1. rock salt lead selenide(001) surface, 9.3 Å film: PBE VBM depth below vacuum 4.5 eV
2. HfMoN$_2$ (space group P3m1), Vac$_\text{N}$ (q = 0) defect, 36-atom cell, from the pure elements: PET-OMat-S (machine-learned potential) ΔE$_f$ 0.8 eV
3. Cd$_3$Se$_2$Te(10$\bar{1}$0) surface (space group P6$_3$mc), 7.6 Å film: HSE06@PBE VBM depth below vacuum 5.8 eV
4. CsCl-type rhodium aluminide: PBE N(E) within ~0.2 eV of E$_F$ 0.287 states/eV per atom, average Fermi velocity 5.500 10⁵ m/s
5. Mg$_2$AlIn$_3$S$_8$ (space group R$\bar{3}$m): PBE direction-averaged hole mass m$_h$ (harmonic mean) 0.738 mₑ, G$_H$ 26.64 GPa, VRH Young's modulus 70.56 GPa, highest Γ-point phonon frequency of the simulation cell 350.4 cm⁻¹, ΔH$_{mix}$ relative to MgIn$_2$S$_4$ (Fd$\bar{3}$m) and MgAl$_2$S$_4$ (Fd$\bar{3}$m) 13.78 meV per atom
6. GaAl$_2$Sb$_3$(010) surface (space group Imm2), 13.2 Å film: HSE06@PBE computed smallest direct gap 1.585 eV
7. C-type lutetium pyrosilicate(110) surface, 10.6 Å film: r2SCAN CBM depth below vacuum 2.2 eV
8. BeHgZnTe$_3$ (space group Cm): r2SCAN shortest interatomic distance 2.440 Å
9. Ni3TeO6 (space group R3): r2SCAN (remark: not the ground state) largest on-site spin moment 1.647 μB; vs measured: ordered moment = 1.93 μB (for Ni, 1.5 K, neutron powder diffraction)
10. InSbSeTe$_2$ (space group R3m), I$_\text{Te}$ defect (6-fold site), 1 in 14: PBE+D3(BJ) substitution energy -0.6 eV
11. Cu$_2$AlGaO$_4$ (space group P$\bar{3}$m1), O$_\text{i}$ (q = 0) defect, 32-atom cell, from the pure elements: PBEsol ΔE$_f$ 0.3 eV
12. Th2Ga (space group I4/mcm), (100) surface, 11.2 Å film: r2SCAN+D4 γ$_{surf}$ 1.7 J/m2